[optB86b-vdW] Ba2NiAuAs2 in P-6m2: calculated energy gap = 0.00 eV
[RS-DDH] LuAlCO in R-3m, #166, same cell size and shape as ScAlCO: calculated energy gap = 1.09 eV
[HISS] ZrAu4 in I4/m, #87: calculated energy gap = 0.00 eV
[r²SCAN0] Li2O in Fm-3m, #225: calculated energy gap = 7.84 eV [lab value: optical gap = 6.6 eV (optical absorption)]
[HSE06] ordered LiMg0.5Cd0.5As in P-4m2, #115, same cell size and shape as Li2MgCdP2: calculated energy gap = 1.76 eV
[r²SCAN+D3(BJ)] ordered MgGeP0.5Sb1.5 in C2, #5: calculated energy gap = 0.96 eV
[r²SCAN+D4] 8H-ZnS in P6_3mc, #186, (11-20)-plane biaxial strain: +0.8%: calculated energy gap = 2.63 eV [lab value: unstrained ZnS (8H, P63mc): band gap = 3.83 eV]
[evGW0@r²SCAN] ordered Mg0.5Zn0.5Se in R3m, #160, (0001)-plane biaxial strain: -2.4%: calculated energy gap = 3.41 eV
[DSH] KCdTlCl6 in P312, #149: calculated energy gap = 5.65 eV
[HSE06] pyrochlore Lu2Ti2O7, uniaxial strain ∥ [001]: +0.5%: calculated energy gap = 4.31 eV
[HSE06] MgHgTe2 in Pmn21, at 2 GPa: calculated energy gap = 1.47 eV
[HSE06] ordered Mg0.4Zn0.2Cd0.4O in Imm2, #44: calculated energy gap = 2.21 eV
[LDA] Ti4O2PSe in P-6m2, #187: calculated energy gap = 0.00 eV
[HSE06] PtAuZn in I4mm: calculated energy gap = 0.00 eV
[LDA] α-PbO2-type SnO2: calculated energy gap = 1.44 eV [lab value: SnO2 (Pbcn): band gap = 3.74 eV (film, optical transmission)]
[WC] ordered In0.5Al0.5P in P3m1, #156, external pressure of 4 GPa: calculated energy gap = 1.31 eV [lab value: In0.5Al0.5P (alloy, F-43m): smallest direct gap = 2.61 eV (film, 6e+17 carriers per cm³, p-type cladding layer in laser structure, photoreflectance)]
[HSE06] ordered Hg0.25Mg0.75Se in P-43m, #215: calculated energy gap = 2.31 eV
[HSE06] Ba2La4SO7 in R3m, #160, (0001)-plane biaxial strain: +4.5%: calculated energy gap = 4.53 eV
[optB88-vdW] Heusler HfCu2Al in Fm-3m, #225: calculated energy gap = 0.00 eV
[r²SCAN+SOC] W5Mo in Cmmm: calculated energy gap = 0.00 eV
[DSH] InGa2AlO6 in R-3: calculated energy gap = 5.86 eV
[TM] KIrSe2 in P-3m1, #164: calculated energy gap = 1.07 eV
[HSE06] BaSeO3 in P21/m: calculated energy gap = 5.26 eV
[r²SCAN] Ba2ScO3Cl in P4/nmm, #129: calculated energy gap = 3.94 eV